At the LDA level, purple plague (AuAl2) (Fm-3m, cubic) shows a N(E) within ~0.4 eV of E_F of 0.295 states/eV per atom. At the SevenNet-0 (machine-learned potential) level, tetragonal KReCl4F2 (I4/mmm, tetragonal) (remark: doubtful: the cell and its end members may not have kept one structure) shows an excess enthalpy over a mechanical mixture of Fm-3m KReF6 and Fm-3m KReCl6 of 4.164 meV atom⁻¹. According to EAM (force field), TaFe2Pt (I-4m2) has a min. optical phonon freq. at Γ (imag. as negative) of 115.3 1/cm. At the PBEsol level, a (100) surface slab of MnNi4Ge (thickness t ≈ 11 Å (ordered-cell indices), Fe substitution at the outermost Ni sites) shows a vacuum work function of 4.11 eV. According to PBEsol, Sb substituting for Bi in Ba2BiTaO6 (R-3) (1 in 4) has a calculated width of the largest electronic gap close to E_F of 2.288 eV and a calculated HOMO-LUMO energy gap ΔE_HL of 2.288 eV. As measured, Ba2BiTaO6 (R-3) has a band gap of 3.2 eV (film, 40 nm, optical absorption). According to HSE06, monoclinic Ba3CaZn2N2Sb2 (Pm, monoclinic) has an enthalpy of formation of -0.80 eV atom⁻¹. According to r²SCAN+D3(BJ), the neutral point defect Vac_Ta (next to 1 S and 5 Se) in monoclinic Hf3Ta2S2Se8 (Cm, monoclinic) (supercell of 30 atoms) has an average displacement of first-nearest-neighbor atoms away from the defect site of -0.009 Å and a max. displacement of host atoms of 0.280 Å. According to PBEsol+DMFT, rhombohedral Ba2LaRuO6 (R-3, rhombohedral) (remark: not the ground state) has a largest long-lived d-shell local moment in the paramagnetic state of 2.389 Bohr magnetons and a largest instantaneous d-shell moment m_inst of 2.700 Bohr magnetons. At the HSE06 level, Cs2CoSe2F (P-3m1) (remark: doubtful: a label or description may not fit the structure that was computed) shows a CBM effective mass of 0.64 mₑ. According to BLYP, orthorhombic K2Au2ZrTe4 (C222, orthorhombic) has a CBM effective mass of 0.25 mₑ. At the vdW-DF-cx level, CaAuBi (F-43m) shows a N(E) within ~0.2 eV of E_F of 0.133 states/eV per atom. According to r2SCAN, a neutral Sn-on-Ge antisite (site 2 of 3) in SnGe3S2Se2 (R3m) (32-atom cell, from the pure elements) (remark: doubtful: it relaxed to a cell whose proportions differ from the given one's by over 8%) has an E_form of -0.35 eV.